DFT results

Within GGA-PBE, Hf₂TiSiO₈ (Cmm2, No. 35) (under biaxial strain of +2% in the (100) plane) is found to have an avg. in-plane stress (+ = tension) of 10.10 GPa.

Mg4ZnO5 (R-3m) was studied in GGA-PBEsol, where its harmonic average of the effective mass of holes over crystal directions equals 1.241 m0.

Cd₃HgS₃Se (Pm, No. 6) was studied in GGA-PBE, where its calculated Eg^dir equals 0.493 eV.

Within GGA-PBEsol, Fe₂PtPd (Cmmm, No. 65) (under an applied pressure of 2 GPa) is found to have a calculated electronic band gap of 0.00 eV.

When ZnSe (F-43m) is measured, the formation enthalpy is -163 kJ/mol (298 K). Within SCAN, 2H-zinc selenide (remark: doubtful: it includes the strain energy of another functional's geometry) is found to have a heat of formation of -0.78 eV/atom.

Within GGA-PBE, EuGa₂S₂Se₂ (Pm, No. 6) (under biaxial strain of -1.5% in the (001) plane) is found to have a net spin moment of 1.00 μ_B/atom.

Within GGA-PBE, In₂TeS (R3̄m, No. 166) is found to have a heat of formation of -0.32 eV/atom.

Zr₂TiN₃ (P2₁/m, No. 11) (under biaxial strain of -1% in the (010) plane) was studied in GGA-PBEsol, where its average volume per atom equals 10.9 Å3/atom.

GaTaO₄ (gallium tantalate) (Cmc2₁, No. 36) (under biaxial strain of +1% in the (010) plane) was studied in GGA-PBE, where its lattice parameter along the a axis equals 3.765 angstrom, its b-axis length equals 15.99 angstrom, its lattice parameter c equals 5.224 angstrom, its volumetric mass density equals 6.644 g/cc, its average nearest-neighbor distance equals 1.909 angstrom and its d_min(Ga–first shell) equals 1.883 angstrom.

When unstrained MnFe4B2P (alloy, tetragonal Cr5B3 type, I4/mcm) is measured, the saturation moment per atom is 0.9387 μB (5 K, SQUID magnetometry). Within GGA-PBEsol, MnFe₄B₂P (I4/mcm, No. 140) (under biaxial strain of -1.5% in the (100) plane) is found to have a net spin moment of 0.99 μ_B/atom.

Within MACE-MPA-0 (machine-learned potential), FePdAgIn (F-43m) is found to have an average volume per atom of 16.8 Å3/atom.

Within r²SCAN, HfZrWNb₂N₅ (Imm2, No. 44) (remark: doubtful: it includes the strain energy of another functional's geometry) is found to have a heat of formation of -1.25 eV/atom.

Within GGA-PBEsol, L12 Pt₃Zn is found to have a near-Fermi-level density of states (DOS, window half-width ≈ 0.2 eV) of 0.914 states/eV per atom.

WMo3O12 (Pm) (+1.2% uniaxial strain along [100]) was studied in rev-vdW-DF2, where its lattice parameter along the a axis equals 3.915 angstrom, its b-axis length equals 3.714 angstrom, its lattice parameter c equals 14.09 angstrom, its volumetric mass density equals 5.380 g/cc, its average nearest-neighbor distance equals 1.777 angstrom and its d_min(W–first shell) equals 1.712 angstrom.

Within optB88-vdW, BiCuSO (P4/nmm, No. 129) (remark: doubtful) is found to have a me* of 0.25 m0.

Fe7Pt8Co (Cmmm) was studied in GGA-PBEsol, where its volumetric mass density equals 15.63 g/cc, its average nearest-neighbor distance equals 2.647 angstrom, its lattice parameter along the a axis equals 10.74 angstrom, its b-axis length equals 14.85 angstrom, its lattice parameter c equals 2.678 angstrom and its average distance from the Co site to its 12 nearest neighbors equals 2.653 angstrom.

Within PW91, Fe2PI (P-6m2) (remark: doubtful) is found to have an average volume per atom of 18.3 Å3/atom.

HfSnO₄ (Cmmm, No. 65) (uniaxially strained by +1% along [010]) was studied in rSCAN, where its me* equals 0.36 m0.

Within rigid-ion Morse (force field), ZrTiO₄ (zirconium titanate) (Cmmm, No. 65) (under biaxial strain of -1% in the (001) plane) is found to have a strain energy of 3.419 meV per atom and an avg. in-plane stress (+ = tension) of -4.780 GPa.

HfZr₂Nb₂N₅ (R3m, No. 160) (constrained to the HfTi₂Nb₂N₅ lattice) was studied in LAK, where its near-Fermi-level density of states (DOS, window half-width ≈ 0.2 eV) equals 0.311 states/eV per atom.

Within GGA-PBE, chalcopyrite magnesium germanium phosphide (constrained to the MgSiP₂ lattice) (remark: doubtful) is found to have a static εr of 11.5.

Within GGA-PBEsol, Mn2PtCdSb2 (Pm) is found to have a net spin moment of 0.00 μ_B/atom.

Within GGA-PBEsol, InBN₂ (P4̄m2, No. 115) is found to have a lattice parameter along the a axis of 2.919 angstrom, a lattice parameter c of 4.654 angstrom, a volumetric mass density of 6.435 g/cc and an average nearest-neighbor distance of 1.776 angstrom.

Within PET-MAD-S 1.6 (machine-learned potential), CaMgBiF (P4/nmm, No. 129) is found to have a modulus of rigidity (Hill average) of 23.55 GPa, an isotropic Young's modulus in the Voigt–Reuss–Hill (VRH) scheme of 60.56 GPa, an elastic stiffness constant C11 of 95.28 GPa, an elastic stiffness constant C12 of 21.56 GPa, an elastic stiffness constant C13 of 32.43 GPa and an elastic stiffness constant C33 of 64.49 GPa.

Within EAM (force field), bcc molybdenum (under biaxial strain of +0.75% in the (001) plane) is found to have a strain energy of 2.730 meV per atom and an avg. in-plane stress (+ = tension) of 3.703 GPa.

YScSi₂O₇ (C2, No. 5) was studied in GW (G₀W₀@PBE), where its calculated Eg^dir equals 7.628 eV.

ZnAl₂SnO₆ (P3̄m1, No. 164) (under biaxial strain of -1% in the (0001) plane) was studied in SevenNet-l3i5+D3(BJ) (machine-learned potential) (remark: without LO-TO splitting), where its ω_max(Γ) equals 885 1/cm.

HfSSe (P3m1, No. 156) ([112̄0], [11̄00] shear strain component = +2.4%) was studied in PBE+D3(BJ), where its average nearest-neighbor distance equals 2.589 angstrom, its d_min(Hf–first shell) equals 2.532 angstrom and its longest Hf–X distance (X = first-shell neighbor) equals 2.684 angstrom.

Within GGA-PBEsol, TlCu₂Br₃ (Cmcm, No. 63) is found to have an average volume per atom of 25.9 Å3/atom.

Ag₂CuAl (Cm, No. 8) (ordered Cm structure with 50% unlike-atom pairs) was studied in PBEsol+D3 (remark: doubtful: it includes the strain energy of another functional's geometry), where its heat of formation equals -0.13 eV/atom.

Within r2SCAN+rVV10, MoSnS₃Se (Pm, No. 6) is found to have an average volume per atom of 22.0 Å3/atom.

Within MACE-MPA-0 (machine-learned potential), Ag₃CuAl₈ (C222, No. 21) is found to have an average volume per atom of 17.2 Å3/atom.